crystal	symmetry	system	observed	functional	remark	result
Y2In	P6_3/mmc, No. 194	[1-100] axis strained uniaxially by +2.4%	unstrained Y2In (P63/mmc): volume = 28.26 Å³/atom (diffraction)	r2SCAN+SOC	-	volume 28.6 Å³/atom
argutite (germanium dioxide)	-	(110) in-plane biaxial strain of +1%	-	rigid-ion Morse (force field)	-	energy relative to the unstrained cell 3.607 meV/atom; mean in-plane stress, positive in tension 6.053 GPa
Sr3Se2Te	P-3m1, No. 164	-	-	PBEsol	-	lowest optical phonon at the zone centre (negative if imaginary) 71.43 cm⁻¹; mean electronic relative permittivity 5.758; mean linear thermal expansion coefficient at 300 K 14.77 10⁻⁶/K; thermal expansion coefficient across the c axis at 300 K 15.10 10⁻⁶/K; thermal expansion coefficient along the c axis at 300 K 14.09 10⁻⁶/K; mean Grüneisen parameter at 300 K 1.455
Nb6RhAu	Pm-3, No. 200	-	-	HSE06	-	volume 17.2 Å³/atom
Na2Cu2SnTe4	C2/m	-	-	PBEsol	without LO-TO splitting	highest zone-center phonon frequency 185 cm-1
WMoRu2	I4/mmm	-	-	r2SCAN	-	density of states within about 0.2 eV of the Fermi level 0.980 states/eV per atom; mean Fermi velocity 5.795 10⁵ m/s; Drude plasma energy (mean over directions) 8.588 eV; Drude plasma energy (in the basal plane) 8.927 eV; Drude plasma energy (along c) 7.868 eV; resistivity times mean free path, ρλ (mean over directions) 4.642 10⁻¹⁶ Ω m²
MgScNO	P4/mmm, No. 123	under 10 GPa	-	PBEsol	without LO-TO splitting	highest zone-center phonon frequency 575 cm-1
KLiZn3O4	Cm, No. 8	-	-	HSE06	-	computed smallest direct gap 3.344 eV
Sc3AlAsS3	Immm, No. 71	-	-	r2SCAN	-	density 3.755 g/cm³; mean distance to the nearest neighbour 2.605 Å; lattice constant a 5.209 Å; lattice constant b 5.308 Å; lattice constant c 10.65 Å; mean distance from Sc to its 6 nearest neighbours 2.647 Å
CsIF6	R-3	+2% biaxial strain in the (10-10) plane	-	HISS	-	computed smallest direct gap 5.800 eV
AuAg2Zn	P4/mmm, No. 123	-	-	PET-OMAD-S (machine-learned potential)	-	volume 15.9 Å³/atom
SrSb2SnO6	R3	+4.5% uniaxial strain along [0001], other dimensions held	-	PBEsol	without LO-TO splitting	highest zone-center phonon frequency 663 cm-1